Crystal  Symmetry  System  Method  Remark  Cell volume per atom [Å³ per atom]  measured
indium aluminum nitride InAl3N4  P3m1  under 8 GPa pressure  GGA-PBEsol  -  11.2  -
silver aluminum telluride (AgAlTe2)  P-3m1  biaxial ε_∥ = +1.5%, (0001) plane  GGA-PBE  -  25.8  unstrained AgAlTe2 (I-42d): volume 29.31 Å³/atom (diffraction)
Fe2Ga3Al3  P2/m  +1% biaxial strain in the (001) plane  GGA-PBE  -  16.2  -
Fe6CoPd  Amm2  -  EAM (force field)  -  11.9  -
scandium indium nitride ScInN2  R-3m  +2.4% axial strain in the [1-100] direction  GGA-PBE  -  12.4  -
hafnium vanadium carbide Hf3VC4  Pm-3m  -  rev-vdW-DF2  -  11.6  -
yttrium aluminum nitride Y3AlN4  Cmmm  atomic ordering with Imma symmetry  GGA-PBEsol  -  13.0  -
Au4Al5Sn3 intermetallic  P-42m  -  PET-OMat-S (machine-learned potential)  -  21.0  -
tetragonal AgI  P4/nmm  -  GFN1-xTB (tight binding)  doubtful: it relaxed to a cell whose proportions differ from the given one's by over 8%  31.4  AgI (P6mm): volume 34.45 Å³/atom (diffraction)
lithium lead oxide Li2PbO2  C2/c  -  revPBE  -  16.1  -
InGaSe2Te  R3m  under 3 GPa pressure  LDA  -  22.7  -
NiCuIn  P3m1  at 5 GPa  SevenNet-0 (machine-learned potential)  -  14.0  -
Ti3Bi intermetallic  P6_3/mmc  -  r²SCAN  -  18.5  -
Dy2Mn3Ni  Cmcm  -  GGA-PBE  -  16.8  -
lithium vanadium oxide LiVO2  I4_1/amd  +1.2% axial strain in the [110] direction  MACE-MPA-0 (machine-learned potential)  -  9.6  -
In2PAs  P-4m2  +1% uniaxial strain along [100]  GFN1-xTB (tight binding)  -  27.3  -
Cr2PAs  P-6m2  under 1.5 GPa pressure  GGA-PBE  -  14.7  -
ZnY6SiN8  Pm  -  MACE-MPA-0+D3(BJ) (machine-learned potential)  -  15.7  -
K2NiTe2O6  R-3m  -  PBE+U  -  17.1  -
Nb4S3Te5  Pm  -  vdW-DF-cx  -  24.6  -
lithium carbide LiC  Immm  biaxial ε_∥ = +1%, (010) plane  GGA-PBE  -  12.1  unstrained LiC (Immm): volume 11.99 Å³/atom (diffraction)
tungsten molybdenum carbide WMoC  P3m1  -3% axial strain in the [1-100] direction  PET-OMat-S (machine-learned potential)  -  12.4  -
ruthenium niobium oxide RuNbO4  Cmmm  -  PET-OMat-S (machine-learned potential)  -  11.6  -
GdPt3 intermetallic  Pm-3m  -  PBEsol+U  -  17.1  volume 17.12 Å³/atom (diffraction)
cesium hexafluoroantimonate (CsSbF6)  R-3  -  RPBE  -  22.2  volume 18.62 Å³/atom (diffraction)
B2 ZnAu  -  -  LDA  -  14.9  volume 15.58 Å³/atom (diffraction)
Li2Cd2NAs  R3m  -  PET-OMat-S (machine-learned potential)  -  17.0  -
cesium oxide (Cs2O)  P6_3/mmc  -  GGA-PBE  -  32.3  Cs2O (R-3m): volume 33.10 Å³/atom (diffraction)
magnesium orthogermanate (Mg2GeO4)  P-3m1  -  r²SCAN  -  11.0  Mg2GeO4 (Fd-3m): volume 10.01 Å³/atom (diffraction)
indium gallium aluminum phosphide InGa5Al2P8  Cm  -  GGA-PBE  -  21.5  -
zinc sulfate (ZnSO4)  I-4  -  MACE-MPA-0 (machine-learned potential)  -  16.2  ZnSO4 (Pnma): volume 11.48 Å³/atom (diffraction)
MnTaSe2Te2  P-6m2  -  rVV10  not the ground state  24.5  -